{"compound": "rhombohedral HfZr3N4 (01-18) surface", "space_group": "R-3m, no. 166", "method": "the study of adsorption in HSE06 (starting from r2SCAN's structures)", "H adsorption energy (HSE06) [eV]": -0.50, "Cl adsorption energy (HSE06) [eV]": -2.52, "HSE06 adsorption energy of H relative to that of Cl [eV]": 2.02}
{"compound": "orthorhombic KLuZnSe3 (010) surface", "space_group": "Cmcm, no. 63", "method": "r²SCAN", "surface energy γ [J/m²]": 0.26}
{"compound": "triclinic LiTl3O2", "space_group": "P-1, no. 2", "method": "r²SCAN", "volume [Å3/atom]": 20.4}
{"compound": "monoclinic TaNb2C3", "space_group": "C2/m, no. 12", "system": "isolated P solute atom", "method": "r²SCAN", "enthalpy of solution of P substituting for C [eV]": 1.62, "heat of solution of phosphorus on the carbon sublattice at the solubility limit [eV]": 2.66, "volume change per P atom substituting for C [Å³]": 10.2}
{"compound": "HfSn", "space_group": "P213", "method": "r2SCAN+rVV10", "volume [Å3/atom]": 22.2, "measured": "volume = 21.88 Å³/atom (diffraction)"}
{"compound": "monoclinic CuHgInTe3 (010) surface", "space_group": "Cm, no. 8", "method": "HSE06, as a correction to r2SCAN+rVV10", "ionization energy of the lowest-energy surface (HSE06) [eV]": 4.99, "E_vac − E_C (HSE06) [eV]": 4.29}
{"compound": "TiNiAs", "space_group": "Pnma", "method": "r²SCAN", "theoretical density [g cm⁻³]": 7.39, "energy above the lowest-energy combination of other phases [meV per atom]": -37, "cohesive energy of the solid [eV/atom]": 4.88, "electronic DOS g(E_F) [per eV per atom]": 0.66}
{"compound": "orthorhombic CsLaCdS3", "space_group": "Cmcm, no. 63", "method": "r2SCAN+rVV10", "E_b (hydrogenic donor) [meV]": 64.18, "a_B* of a hydrogen-like donor [Å]": 11.4, "static relative permittivity ε_r screening a point charge": 10.2}
{"compound": "rhombohedral Ta8Ir", "space_group": "R-3, no. 148", "method": "r²SCAN", "volume [Å3/atom]": 17.4}
{"compound": "tetragonal PdCuH (101) surface", "space_group": "P4/nmm, no. 129", "method": "RPBE", "RPBE adsorption energy of H [eV]": -0.09}
{"compound": "monoclinic FeCo6Ga3", "space_group": "P2_1/m, no. 11", "method": "r²SCAN", "magnetization M [μB per atom]": 1.12}
{"compound": "LiMnSi2O6", "space_group": "P-1", "system": "double counting: following, kelvin: 600", "method": "r2SCAN+DMFT at 600 K, paramagnetic", "DMFT bandgap E_g in the PM phase [eV]": 2.1, "maximum persistent local magnetic moment along one axis in the paramagnetic state (DMFT) [μB]": 3.89, "maximum instantaneous local moment along a single axis (DMFT) [μB]": 3.96}